First-principles data

When Cd3Se2Te(010) surface in No. 44 (6.6 Å thick layer) is calculated with r²SCAN+SOC, the calculated smallest valence-to-conduction band gap at the same k-point is 1.566 eV. When LaSe2 in Immm is calculated with GW (G0W0@r²SCAN), the calculated smallest valence-to-conduction band gap at the same k-point is 2.196 eV. When Zn3S2Te in No. 186 is calculated with r²SCAN, the calculated smallest valence-to-conduction band gap at the same k-point is 0.754 eV. We ran LDA on a two-dimensional crystal of PbCdSn2S4 in No. 6 (1-layer slab) and found that its calculated smallest valence-to-conduction band gap at the same k-point is 0.602 eV. We ran HSE on the (100) surface of Hg2As3Br in C2/c (8.0 Å film) and found that its calculated smallest valence-to-conduction band gap at the same k-point is 2.270 eV. We ran HSE06@PBE on SiGe(001) surface in No. 12 (20.1 Å thick hydrogen-passivated film) (remark: doubtful: the cell's symmetry or starting geometry may have kept it from a lower structure) and found that its calculated smallest valence-to-conduction band gap at the same k-point is 1.674 eV. We ran GGA-PBEsol on the (001) surface plane of barium chromate (BaCrO4) in No. 63 (4.0 Å thick layer) and found that its calculated smallest valence-to-conduction band gap at the same k-point is 2.817 eV. When bulk BaCrO4 (Pnma) is measured, the band gap is 2.6 eV. We ran HSE12 on Ga3N2P(11-20) surface in No. 156 (5.1 Å thick layer) and found that its calculated smallest valence-to-conduction band gap at the same k-point is 2.221 eV. When the (001) surface plane of scandium(III) sulfide (Sc2S3) in No. 70 (21.8 Å thick layer) is calculated with r²SCAN, the calculated smallest valence-to-conduction band gap at the same k-point is 1.574 eV. Measurements on bulk Sc2S3 (Fddd) find a band gap of 2.53 eV (powder, diffuse reflection spectroscopy). When a two-dimensional crystal of BiSb3S3Te3 in No. 6 (1-layer slab) is calculated with HSE06+D3, the calculated smallest valence-to-conduction band gap at the same k-point is 1.490 eV. We ran GW (G0W0@r²SCAN) on RuPS(100) surface in No. 14 (10.7 Å thick layer) and found that its calculated smallest valence-to-conduction band gap at the same k-point is 1.087 eV. When InSe2 in C2/m is calculated with HSE06+D3, the calculated smallest valence-to-conduction band gap at the same k-point is 1.376 eV. We ran r²SCAN on the (100) surface of MgBeSn2As4 in I-4 (11.6 Å film) and found that its calculated smallest valence-to-conduction band gap at the same k-point is 0.941 eV. When MgCd2SSe2(010) surface in No. 36 (3.6 Å thick layer) is calculated with HSE, the calculated smallest valence-to-conduction band gap at the same k-point is 3.220 eV. When Ga5PAs2Sb2 in I-4m2 is calculated with HSE, the calculated smallest valence-to-conduction band gap at the same k-point is 0.802 eV. When Rb2YScS4(11-20) surface in No. 164 (5.9 Å thick layer) is calculated with LDA, the calculated smallest valence-to-conduction band gap at the same k-point is 1.427 eV.